Computed values

| compound | symmetry | system | functional | remark | highest zone-center phonon frequency [cm⁻¹] | experiment |
|---|---|---|---|---|---|---|
| TiMoN | P4/nmm, no. 129 | - | DFT (PBEsol) | without LO-TO splitting | 634 | - |
| La2AgAuIn2Ga4 | C2, no. 5 | +0.8% isotropic strain within the (001) plane | PET-OMat-S (machine-learned potential) | without LO-TO splitting | 214 | - |
| Cd2Hg2ZnSe5 | R3m | +2.4% biaxial strain in the (10-10) plane | Stillinger-Weber (force field) | without LO-TO splitting | 301 | - |
| CdMg4O5 | I-4m2 | +2.25% shear strain between [001] and [100] | r2SCAN meta-GGA | without LO-TO splitting | 659 | - |
| Rh4Bi4Se3S | R3 | -0.8% uniaxial strain along [11-20] | r2SCAN meta-GGA | without LO-TO splitting | 290 | - |
| TiTa3Si2 | Fmm2 | +1.5% biaxial strain in the (001) plane | DFT (PBEsol) | without LO-TO splitting | 419 | - |
| NbIrSi | F-43m, no. 216 | - | DFT-LDA | without LO-TO splitting | 288 | - |
| Ir2ZnGa | P4/mmm, no. 123 | - | MACE-MPA-0 (machine-learned potential) | without LO-TO splitting | 227 | - |
| GeS2 (germanium disulphide) | I-42d, no. 122 | at 6 GPa | DFT (PBEsol) | without LO-TO splitting | 413 | - |
| TaC2 | P6/mmm, no. 191 | at the lattice parameters of TaB2 | PET-MAD-S 1.6 (machine-learned potential) | without LO-TO splitting | 389 | - |
| AgCu8 | I4/mmm, no. 139 | +0.8% isotropic strain within the (001) plane | r2SCAN meta-GGA | without LO-TO splitting | 251 | - |
| Hf2ZrTi3N6 | C2/m, no. 12 | at 6 GPa | PET-OMat-S (machine-learned potential) | without LO-TO splitting | 568 | - |
| Ga4AlP5 | I-4 | - | HISS | without LO-TO splitting | 451 | - |
| ordered In0.6Ga0.2Al0.2N | R3m, no. 160 | -1.5% isotropic strain within the (10-10) plane | r2SCAN meta-GGA | without LO-TO splitting | 802 | - |
| ordered In0.5Al0.5Ag3 | P4/mmm, no. 123 | - | PET-MAD-S 1.6 (machine-learned potential) | without LO-TO splitting | 199 | - |
| La2PtAl3 | R-3m, no. 166 | at 2 GPa | HSEsol | without LO-TO splitting | 330 | - |
| YLuV2O8 | I-4m2, no. 119 | - | r2SCAN meta-GGA | without LO-TO splitting | 921 | - |
| CaC2-type barium dioxide | - | uniaxially strained by -1% along [100] | DFT (PBEsol) | without LO-TO splitting | 919 | unstrained BaO2 (I4/mmm): highest zone-centre phonon 843 cm⁻¹ (powder, Raman) |
| YIr2Zn | R3m, no. 160 | at the lattice parameters of YCo2Zn | r2SCAN meta-GGA | without LO-TO splitting | 256 | - |
| TaNb2N3 | P4/mmm, no. 123 | - | DFT (PBEsol) | without LO-TO splitting | 556 | - |
| Sr2CaO3 | P-3m1, no. 164 | - | r2SCAN meta-GGA | without LO-TO splitting | 478 | - |
| SnSc2Se4 | R-3m, no. 166 | - | rVV10 | without LO-TO splitting | 260 | - |
| YNi2SiP | I4mm, no. 107 | - | MACE-MPA-0 (machine-learned potential) | without LO-TO splitting | 372 | - |
| Li3SbTe4 | I-42m, no. 121 | - | MACE-MPA-0 (machine-learned potential) | without LO-TO splitting | 353 | - |